Q: What does GW (G₀W₀@PBE) give for Al2 Ga1 P3 [P3m1]?
A: The calculated band gap is 2.23 eV.

Q: What does HSE06 give for Co1 Ir1 Pt1 Ti1 [F-43m] (remark: doubtful)?
A: The calculated band gap is 0.00 eV.

Q: What does r²SCAN+D3(BJ) give for Cu1 O8 V3 [C2/m] (+0.5% biaxial strain in the (010) plane) (remark: doubtful)?
A: The calculated band gap is 0.00 eV.

Task: estimate the r2SCAN result for Fe5 Ni1 Pd3 Pt1 [P4mm] (-1.5% biaxial strain in the (100) plane).
Answer: calculated band gap 0.00 eV

Q: What does HSE06 give for YTi3N4 [P63/mmc]?
A: The calculated band gap is 0.00 eV.

Q: What does BEEF-vdW give for B2 Co1 O6 Sr2 [C2/m]?
A: The calculated band gap is 0.66 eV.
Experimentally, it has a band gap of 3.5 eV (powder, UV-vis diffuse reflectance).

Q: What does PBEsol give for Ca2 O6 Sc1 Ta1 [P4/mmm]?
A: The calculated band gap is 1.93 eV.

Task: estimate the B3PW91 result for As3 In5 P2 [I-4m2].
Answer: calculated band gap 0.81 eV
As measured, As3 In5 P2 (alloy, F-43m) has a band gap of 0.79 eV (film, 77 K, photoluminescence).

Q: What does HSE06 give for Bi1 Cd1 P1 [C2] (remark: doubtful)?
A: The calculated band gap is 0.25 eV.

Q: What does HSE06 give for Ru2PtAl3 [P4/mmm]?
A: The calculated band gap is 0.00 eV.

Task: estimate the HSE06 result for Nb4 Pd1 Pt5 [P4/mmm].
Answer: calculated band gap 0.00 eV

Q: What does HSE06+D3(BJ) give for C16H4I4Sb4 [P-1] (at 1.5 GPa) (remark: doubtful)?
A: The calculated band gap is 0.58 eV.

Q: What does SOGGA give for Al5 Ni4 Rh1 [P3m1] (at 2 GPa)?
A: The calculated band gap is 0.00 eV.

Q: What does PBEsol give for Au2 Bi1 In3 Ni10 [Pmmm]?
A: The calculated band gap is 0.00 eV.

Task: estimate the r2SCAN result for Ga1 Ge1 Ti10 Zn8 [I4/mmm].
Answer: calculated band gap 0.00 eV

Task: estimate the PBEsol result for Ag1 Pd5 [C2/m].
Answer: calculated band gap 0.00 eV